Calculated properties

At the r²SCAN level, the (001) tetragonal GdRh4B4 surface in P42/nmc, no. 137 shows a surface energy of 1.70 J/m2. At the r²SCAN level, tetragonal Hf3SiO8 in I-42m, no. 121 shows a density of 9.07 g/cm³, an energy above competing phases of 58 meV/atom and a cohesive energy of 7.44 eV/atom. According to r2SCAN+rVV10, rhombohedral Li3Sn4Se8 in R-3m, no. 166 has a calculated band gap of 0.00 eV. At the r²SCAN level, Mg4CdTe5 in R3m shows a net moment of 0.00 μB/atom. According to PBEsol+DMFT at 600 K with no U on the anions, paramagnetic, at long wavelengths, tetragonal Ca2CoSi2O7 in P-421m, no. 113 has a long-wave refractive index by DMFT of 1.767. Experimentally, it has a refractive index of 1.6764 (at 589 nm, greatest principal value). At the AMSET in r2SCAN with spin-orbit coupling level, SrCa4O5 in C2/m (temperature: 300, carriers: electrons, doping: 19) shows a mobility of electrons at 300 K by AMSET of 54 cm²/(V s), a Seebeck coefficient with 10¹⁹ electrons per cm³ at 300 K by AMSET of -277 μV/K and a peak power factor with electrons at 300 K by AMSET of 19.4 μW/(cm K²). At the Boltzmann equation in the hybrid HSE06 level, tetragonal NiTiTeO6 in P42nm, no. 102 (temperature: 300, grain: 50) (remark: without scattering by spins) shows a mean lattice thermal conductivity at 300 K by the Boltzmann equation in HSE06 of 14.71 W/(m K), a lattice thermal conductivity in its worst direction at 300 K by the Boltzmann equation in HSE06 of 14.32 W/(m K), a ratio of the best direction's lattice thermal conductivity to the worst's at 300 K by the Boltzmann equation in HSE06 of 1.04 and a mean lattice thermal conductivity in HSE06 at 300 K in grains of 50 nm of 6.5 W/(m K). According to BSE on r2SCAN, tetragonal CaZrV2O8 in I-4m2, no. 119 has a linear dichroism of the O K edge of 0.45 Mb and a depth of the O K edge's first peak under the conduction band by the Bethe-Salpeter equation of 1.7 eV. At the r2SCAN+rVV10 level, orthorhombic BaPd2Ga in Pmmn, no. 59 shows a volume of 23.2 Å³/atom. At the r2SCAN+rVV10 level, rhombohedral Nb2NiAl3 in R-3m, no. 166 shows a bulk modulus of 173 GPa. According to HSE, tetragonal NbSiO4 in I41/amd, no. 141 has an energy of formation of -2.69 eV/atom. At the HSE level, BaCr2O4 in Pmmn shows a highest vibration at Γ, without the longitudinal shift, in HSE06 of 668 cm⁻¹, a scattering efficiency of the strongest Raman line above 50 cm⁻¹ in HSE06 of 19.4 10⁻⁹ per cm and steradian, a scattering efficiency of all the Raman lines above 50 cm⁻¹, longitudinal ones aside, in HSE06 of 98.9 10⁻⁹ per cm and steradian, a share of the strongest Raman line in the spectrum's area, in HSE06 of 20 % and a frequency of the strongest Raman line in HSE06 of 596 cm⁻¹. According to r²SCAN, Cu6ZnAl3 in P21/m has a bulk modulus of 141 GPa. At the the Boltzmann equation for a metal (r2SCAN, scaled by Ziman's formula, with PBEsol's spin-orbit correction) level, monoclinic HfZrC in C2/m, no. 12 shows a phonon-limited resistivity at 77 K by Ziman's formula in r2SCAN, with any correction for spin-orbit coupling of 4.25 μΩ cm. At the Boltzmann equation in r2SCAN, with As's mass set to 31 level, monoclinic ZnGeAsP in Cc, no. 9 (temperature: 300, mass of: As, mass: 31.0) shows a mean lattice thermal conductivity at 300 K by the Boltzmann equation in r2SCAN, with one element's mass changed of 34.18 W/(m K), a lattice thermal conductivity in its best direction at 300 K by the Boltzmann equation in r2SCAN, with one element's mass changed of 35.53 W/(m K), a lattice thermal conductivity in its worst direction at 300 K by the Boltzmann equation in r2SCAN, with one element's mass changed of 33.09 W/(m K), a ratio of the best direction's lattice thermal conductivity to the worst's at 300 K by the Boltzmann equation in r2SCAN, with one element's mass changed of 1.07, a mean lattice thermal conductivity with one isotope of each element at 300 K by the Boltzmann equation in r2SCAN, with one element's mass changed of 37.20 W/(m K) and a mean width of the phonons, as a share of their frequency, at 300 K by the Boltzmann equation in r2SCAN, with one element's mass changed of 0.67 %. According to Boltzmann equation in r2SCAN+U, low-temperature tetragonal La2CoO4 (temperature: 300) has a mean width of the phonons, as a share of their frequency, at 300 K by the Boltzmann equation in r2SCAN+U of 5.26 % and a share of the lattice thermal conductivity that is tunnelling between modes at 300 K by the Boltzmann equation in r2SCAN+U of 25.13 %. At the r²SCAN level, Mg3Ag6Ga in P21/m shows a shear modulus of 19 GPa and a Young's modulus of 53 GPa. At the Boltzmann equation in the hybrid HSE06 level, double perovskite Ba2MnWO6 (remark: without scattering by spins) shows a ratio of the best direction's lattice thermal conductivity to the worst's at 300 K by the Boltzmann equation in HSE06 of 1.00, a lattice thermal conductivity in its worst direction at 300 K by the Boltzmann equation in HSE06 of 3.77 W/(m K) and a mean lattice thermal conductivity in HSE06 at 300 K of 3.77 W/(m K). At the HSE level, wurtzite-stannite Cu2ZnGeS4 in Pmn21 shows a calculated least direct gap of 1.78 eV. As measured, it has a smallest direct gap of 2.38 eV (300 K, electrolyte electroreflectance). At the r2SCAN with spin-orbit coupling level, trigonal MgBe2P2 in P-3m1, no. 164 shows an inversion energy by r2SCAN (negative if inverted) of 3.27 eV. According to Eliashberg theory (on r2SCAN's linear response, with PBEsol's spin-orbit correction), orthorhombic Au2ZnAl2 in Pmmn, no. 59 has a Sommerfeld coefficient γ in r2SCAN, with any correction for spin-orbit coupling of 4.10 mJ/(mol K²), a superconducting temperature by anisotropic Eliashberg theory in r2SCAN, with any correction for spin-orbit coupling of 0.4 K, an electron-phonon coupling λ in r2SCAN, with any correction for spin-orbit coupling of 0.44, a superconducting temperature by isotropic Eliashberg theory in r2SCAN, with any correction for spin-orbit coupling of 0.3 K, a London penetration depth without defects in r2SCAN, with any correction for spin-orbit coupling of 36 nm and a coherence length without defects in r2SCAN, with any correction for spin-orbit coupling of 3007 nm. According to r²SCAN, tetragonal NaGd4S5 in I4/m, no. 87 has a calculated band gap of 0.00 eV. At the r2SCAN+U+rVV10 level, trigonal K2TiF6 in P-3m1, no. 164 shows a hole mass in the lightest direction of 6.97 mₑ, a hole mass in the heaviest direction of 12.15 mₑ, a distance from the holes' edge to the other spin's of 0.00 eV and a holes' distance to the next band at their edge of 0.14 eV. According to r2SCAN+DMFT at 600 K with a fixed double counting, paramagnetic, with an assumed rate for phonons, cubic V3Fe3C in Fd-3m, no. 227 has a resistivity at 600 K by DMFT of 94 μΩ cm. At the r2SCAN0 level, tetragonal Sr2HfO4 in P42/ncm, no. 138 shows an electronic permittivity of 3.44, a lowest optical vibration at Γ of 44 cm⁻¹ and a highest vibration at Γ, with the longitudinal shift of 846 cm⁻¹. According to Boltzmann equation in r2SCAN, Zn2Si2AsP3 in C2 has a share of the lattice thermal conductivity that is tunnelling between modes at 300 K by the Boltzmann equation in r2SCAN of 0.35 %, a ratio of the best direction's lattice thermal conductivity to the worst's at 300 K by the Boltzmann equation in r2SCAN of 1.22, a lattice thermal conductivity in its worst direction at 300 K by the Boltzmann equation in r2SCAN of 20.55 W/(m K), a mean width of the phonons, as a share of their frequency, at 300 K by the Boltzmann equation in r2SCAN of 0.71 % and a mean lattice thermal conductivity at 300 K by the Boltzmann equation in r2SCAN of 23.11 W/(m K). At the HSE level, orthorhombic CuAlSeS in I212121, no. 24 shows a lattice thermal conductivity in its best direction at 300 K by the Boltzmann equation in HSE06 of 5.09 W/(m K). At the r²SCAN level, orthorhombic LaY2Ge4 in Immm, no. 71 shows a volume of 23.2 Å³/atom. According to r²SCAN, rhombohedral Cd4ZnSe5 in R3m, no. 160 has a lattice thermal conductivity in its best direction at 300 K by the Boltzmann equation in r2SCAN of 4.52 W/(m K). At the r²SCAN level, orthorhombic Sc3AlSi2 in Immm, no. 71 shows a net moment of 0.00 μB/atom. At the HSE06+D3 level, monoclinic SiS2 in P21/c, no. 14 shows a volume of 22.4 Å³/atom. Measurements on SiS2 (I-42d) find a volume of 21.34 Å³/atom (diffraction). According to GGA-PBEsol, chalcopyrite AgGaTe2 (temperature: 300) has a lattice thermal conductivity along c at 300 K by the Boltzmann equation in PBEsol of 2.47 W/(m K). When AgGaTe2 (I-42d) is measured, the thermal conductivity is 1 W/(m K) (chalcopyrite, 300 K).